First-principles data

According to r²SCAN, La2Rh2GeSi [P4mm] (remark: metallic, and in good metals electrons carry most of the heat) has a bulk-to-shear modulus ratio of 1.70, a longitudinal sound velocity of 3.77 km/s, a transverse wave speed c_T of 2.16 km/s, a mean acoustic wave velocity of 2.40 km/s, a Debye temp. of 256 K and a minimal lattice thermal conductivity (k_min) of 0.58 W/m-K.
According to r²SCAN, AlIn2La6 [P-62m, #189] (remark: metallic, and in good metals electrons carry most of the heat) has a bulk-to-shear modulus ratio of 2.79, a longitudinal sound velocity of 3.14 km/s, a transverse wave speed c_T of 1.55 km/s, a mean acoustic wave velocity of 1.74 km/s, a Debye temp. of 160 K and a minimal lattice thermal conductivity (k_min) of 0.33 W/m-K.
According to r²SCAN, HfCrN2 [I41/amd, #141] (remark: metallic, and in good metals electrons carry most of the heat) has a bulk-to-shear modulus ratio of 1.49, a longitudinal sound velocity of 6.65 km/s, a transverse wave speed c_T of 3.95 km/s, a mean acoustic wave velocity of 4.38 km/s, a Debye temp. of 594 K and a minimal lattice thermal conductivity (k_min) of 1.7 W/m-K.
According to r²SCAN, RuNbTi4 [C2/m, #12] (remark: metallic, and in good metals electrons carry most of the heat) has a bulk-to-shear modulus ratio of 2.58, a longitudinal sound velocity of 5.93 km/s, a transverse wave speed c_T of 3.00 km/s, a mean acoustic wave velocity of 3.36 km/s, a Debye temp. of 395 K and a minimal lattice thermal conductivity (k_min) of 1.0 W/m-K.
At the r²SCAN level, Ta4NbRu [Cmmm] (remark: metallic, and in good metals electrons carry most of the heat) shows a bulk-to-shear modulus ratio of 2.51, a longitudinal sound velocity of 4.79 km/s, a transverse wave speed c_T of 2.45 km/s, a mean acoustic wave velocity of 2.74 km/s, a Debye temp. of 317 K and a minimal lattice thermal conductivity (k_min) of 0.81 W/m-K.
According to r²SCAN, Cu3SiSeS3 [Cm, #8] (remark: metallic, and in good metals electrons carry most of the heat) has a bulk-to-shear modulus ratio of 2.70, a longitudinal sound velocity of 5.34 km/s, a transverse wave speed c_T of 2.66 km/s, a mean acoustic wave velocity of 2.98 km/s, a Debye temp. of 338 K and a minimal lattice thermal conductivity (k_min) of 0.86 W/m-K.
At the r²SCAN level, Sc8As4Se3 [C2/m] (remark: metallic, and in good metals electrons carry most of the heat) shows a bulk-to-shear modulus ratio of 1.52, a longitudinal sound velocity of 5.74 km/s, a transverse wave speed c_T of 3.40 km/s, a mean acoustic wave velocity of 3.76 km/s, a Debye temp. of 404 K and a minimal lattice thermal conductivity (k_min) of 0.91 W/m-K.
According to r2SCAN+U, Pa2Mn2Li8O11 [P1, #1] has a bulk-to-shear modulus ratio of 1.84, a longitudinal sound velocity of 4.93 km/s, a transverse wave speed c_T of 2.76 km/s, a mean acoustic wave velocity of 3.08 km/s, a Debye temp. of 410 K and a minimal lattice thermal conductivity (k_min) of 1.2 W/m-K.
At the r²SCAN level, CuPd4La2Si3 [P-4m2, #115] (remark: metallic, and in good metals electrons carry most of the heat) shows a bulk-to-shear modulus ratio of 3.66, a longitudinal sound velocity of 4.73 km/s, a transverse wave speed c_T of 2.12 km/s, a mean acoustic wave velocity of 2.39 km/s, a Debye temp. of 269 K and a minimal lattice thermal conductivity (k_min) of 0.72 W/m-K.
At the r²SCAN level, fluorite CdF2 [Fm-3m, #225] shows a bulk-to-shear modulus ratio of 3.27, a longitudinal sound velocity of 4.99 km/s, a transverse wave speed c_T of 2.33 km/s, a mean acoustic wave velocity of 2.62 km/s, a Debye temp. of 331 K and a minimal lattice thermal conductivity (k_min) of 0.97 W/m-K. In experiments on it, the longitudinal speed of sound is 4.838 km/s (fluorite, 295 K, Hill average of single-crystal constants, ultrasonic pulse), the transverse speed of sound is 2.26 km/s (fluorite, 295 K, Hill average of single-crystal constants, ultrasonic pulse) and the Debye temperature is 322.7 K (fluorite, 295 K, from elastic constants, Hill average of single-crystal constants, ultrasonic pulse).
According to r²SCAN, La2ZnPtO6 [R-3] has a bulk-to-shear modulus ratio of 2.94, a longitudinal sound velocity of 5.42 km/s, a transverse wave speed c_T of 2.62 km/s, a mean acoustic wave velocity of 2.95 km/s, a Debye temp. of 378 K and a minimal lattice thermal conductivity (k_min) of 1.1 W/m-K.
According to r²SCAN, BiLuO2 [R-3m, #166] (remark: metallic, and in good metals electrons carry most of the heat) has a bulk-to-shear modulus ratio of 2.69, a longitudinal sound velocity of 4.29 km/s, a transverse wave speed c_T of 2.14 km/s, a mean acoustic wave velocity of 2.40 km/s, a Debye temp. of 275 K and a minimal lattice thermal conductivity (k_min) of 0.71 W/m-K.
According to r²SCAN, CaZnO2 [Pna21] has a bulk-to-shear modulus ratio of 4.35, a longitudinal sound velocity of 5.31 km/s, a transverse wave speed c_T of 2.23 km/s, a mean acoustic wave velocity of 2.52 km/s, a Debye temp. of 310 K and a minimal lattice thermal conductivity (k_min) of 0.93 W/m-K.
According to r2SCAN+U, MnCaP4O12 [C2/c, #15] has a bulk-to-shear modulus ratio of 1.85, a longitudinal sound velocity of 5.52 km/s, a transverse wave speed c_T of 3.09 km/s, a mean acoustic wave velocity of 3.44 km/s, a Debye temp. of 432 K and a minimal lattice thermal conductivity (k_min) of 1.2 W/m-K.
At the r²SCAN level, Zr2Pd2P3 [C2/m] (remark: metallic, and in good metals electrons carry most of the heat) shows a bulk-to-shear modulus ratio of 2.14, a longitudinal sound velocity of 5.85 km/s, a transverse wave speed c_T of 3.14 km/s, a mean acoustic wave velocity of 3.51 km/s, a Debye temp. of 408 K and a minimal lattice thermal conductivity (k_min) of 1.0 W/m-K.
At the r2SCAN+rVV10 level, SnAuF6 [P-1, #2] shows a bulk-to-shear modulus ratio of 3.04, a longitudinal sound velocity of 2.89 km/s, a transverse wave speed c_T of 1.38 km/s, a mean acoustic wave velocity of 1.55 km/s, a Debye temp. of 191 K and a minimal lattice thermal conductivity (k_min) of 0.53 W/m-K.
According to r²SCAN, Ga4Ta3Zr2 [P21/c, #14] (remark: metallic, and in good metals electrons carry most of the heat) has a bulk-to-shear modulus ratio of 1.68, a longitudinal sound velocity of 5.25 km/s, a transverse wave speed c_T of 3.02 km/s, a mean acoustic wave velocity of 3.36 km/s, a Debye temp. of 384 K and a minimal lattice thermal conductivity (k_min) of 0.93 W/m-K.
According to r²SCAN, Cu9Mg2Ho [P63/mmc, #194] (remark: metallic, and in good metals electrons carry most of the heat) has a bulk-to-shear modulus ratio of 2.41, a longitudinal sound velocity of 4.80 km/s, a transverse wave speed c_T of 2.48 km/s, a mean acoustic wave velocity of 2.78 km/s, a Debye temp. of 342 K and a minimal lattice thermal conductivity (k_min) of 0.93 W/m-K.
According to r²SCAN, GaIrMnTa [F-43m, #216] has a bulk-to-shear modulus ratio of 2.03, a longitudinal sound velocity of 5.37 km/s, a transverse wave speed c_T of 2.93 km/s, a mean acoustic wave velocity of 3.27 km/s, a Debye temp. of 403 K and a minimal lattice thermal conductivity (k_min) of 1.1 W/m-K.
At the r2SCAN+U level, Ba2CoB2O6 [C2/m, #12] shows a bulk-to-shear modulus ratio of 2.36, a longitudinal sound velocity of 4.66 km/s, a transverse wave speed c_T of 2.42 km/s, a mean acoustic wave velocity of 2.71 km/s, a Debye temp. of 340 K and a minimal lattice thermal conductivity (k_min) of 0.94 W/m-K.
At the r2SCAN+U level, GaCrSbO6 [P42nm] shows a bulk-to-shear modulus ratio of 2.35, a longitudinal sound velocity of 7.70 km/s, a transverse wave speed c_T of 4.01 km/s, a mean acoustic wave velocity of 4.49 km/s, a Debye temp. of 614 K and a minimal lattice thermal conductivity (k_min) of 1.8 W/m-K.
According to r²SCAN, Rh2Ca2Ge [C2/c, #15] (remark: metallic, and in good metals electrons carry most of the heat) has a bulk-to-shear modulus ratio of 2.52, a longitudinal sound velocity of 4.62 km/s, a transverse wave speed c_T of 2.35 km/s, a mean acoustic wave velocity of 2.63 km/s, a Debye temp. of 287 K and a minimal lattice thermal conductivity (k_min) of 0.69 W/m-K.
At the r²SCAN level, CoMnGe [Ima2, #46] (remark: metallic, and in good metals electrons carry most of the heat) shows a bulk-to-shear modulus ratio of 2.15, a longitudinal sound velocity of 5.48 km/s, a transverse wave speed c_T of 2.94 km/s, a mean acoustic wave velocity of 3.28 km/s, a Debye temp. of 416 K and a minimal lattice thermal conductivity (k_min) of 1.1 W/m-K.
According to r²SCAN, Al5Rh6Zr [Cmmm, #65] (remark: metallic, and in good metals electrons carry most of the heat) has a bulk-to-shear modulus ratio of 2.66, a longitudinal sound velocity of 6.08 km/s, a transverse wave speed c_T of 3.04 km/s, a mean acoustic wave velocity of 3.41 km/s, a Debye temp. of 422 K and a minimal lattice thermal conductivity (k_min) of 1.2 W/m-K.
At the r²SCAN level, Zr3GeAs2 [Immm, #71] (remark: metallic, and in good metals electrons carry most of the heat) shows a bulk-to-shear modulus ratio of 1.77, a longitudinal sound velocity of 5.66 km/s, a transverse wave speed c_T of 3.21 km/s, a mean acoustic wave velocity of 3.57 km/s, a Debye temp. of 389 K and a minimal lattice thermal conductivity (k_min) of 0.90 W/m-K.
According to r2SCAN+rVV10, Dy2CdS4 [Fd-3m] has a bulk-to-shear modulus ratio of 3.05, a longitudinal sound velocity of 4.38 km/s, a transverse wave speed c_T of 2.09 km/s, a mean acoustic wave velocity of 2.35 km/s, a Debye temp. of 240 K and a minimal lattice thermal conductivity (k_min) of 0.56 W/m-K.
According to r²SCAN, CuPtIrMg3Y3 [P-6, #174] (remark: metallic, and in good metals electrons carry most of the heat) has a bulk-to-shear modulus ratio of 3.08, a longitudinal sound velocity of 4.13 km/s, a transverse wave speed c_T of 1.96 km/s, a mean acoustic wave velocity of 2.21 km/s, a Debye temp. of 239 K and a minimal lattice thermal conductivity (k_min) of 0.59 W/m-K.
At the r²SCAN level, CrAgSe2 [R-3m, #166] shows a bulk-to-shear modulus ratio of 3.80, a longitudinal sound velocity of 3.93 km/s, a transverse wave speed c_T of 1.73 km/s, a mean acoustic wave velocity of 1.96 km/s, a Debye temp. of 215 K and a minimal lattice thermal conductivity (k_min) of 0.56 W/m-K. Experimentally, CrAgSe2 (R3m) has a longitudinal speed of sound of 3.651 km/s (295 K, ultrasonic pulse-echo), a transverse speed of sound of 1.78 km/s (at room temperature, by the ultrasonic pulse-echo method), a mean speed of sound of 2.003 km/s (295 K, Debye average of pulse-echo speeds of sound) and a Debye temperature of 172 K (polycrystal, from elastic constants, from pulse-echo speeds of sound at room temperature).
According to r²SCAN, cubic BaBiO3 [Fm-3m] has a bulk-to-shear modulus ratio of 2.00, a longitudinal sound velocity of 5.08 km/s, a transverse wave speed c_T of 2.78 km/s, a mean acoustic wave velocity of 3.10 km/s, a Debye temp. of 362 K and a minimal lattice thermal conductivity (k_min) of 0.91 W/m-K.
At the r²SCAN level, RhCaAs [I4/mmm, #139] (remark: metallic, and in good metals electrons carry most of the heat) shows a bulk-to-shear modulus ratio of 1.73, a longitudinal sound velocity of 4.83 km/s, a transverse wave speed c_T of 2.76 km/s, a mean acoustic wave velocity of 3.07 km/s, a Debye temp. of 339 K and a minimal lattice thermal conductivity (k_min) of 0.79 W/m-K.
At the r²SCAN level, MoCo2Ir [Amm2] (remark: metallic, and in good metals electrons carry most of the heat) shows a bulk-to-shear modulus ratio of 1.87, a longitudinal sound velocity of 5.81 km/s, a transverse wave speed c_T of 3.25 km/s, a mean acoustic wave velocity of 3.61 km/s, a Debye temp. of 461 K and a minimal lattice thermal conductivity (k_min) of 1.3 W/m-K.
At the r2SCAN+rVV10 level, Bi4SrBa5 [C2/m, #12] shows a bulk-to-shear modulus ratio of 2.27, a longitudinal sound velocity of 2.61 km/s, a transverse wave speed c_T of 1.38 km/s, a mean acoustic wave velocity of 1.54 km/s, a Debye temp. of 129 K and a minimal lattice thermal conductivity (k_min) of 0.24 W/m-K.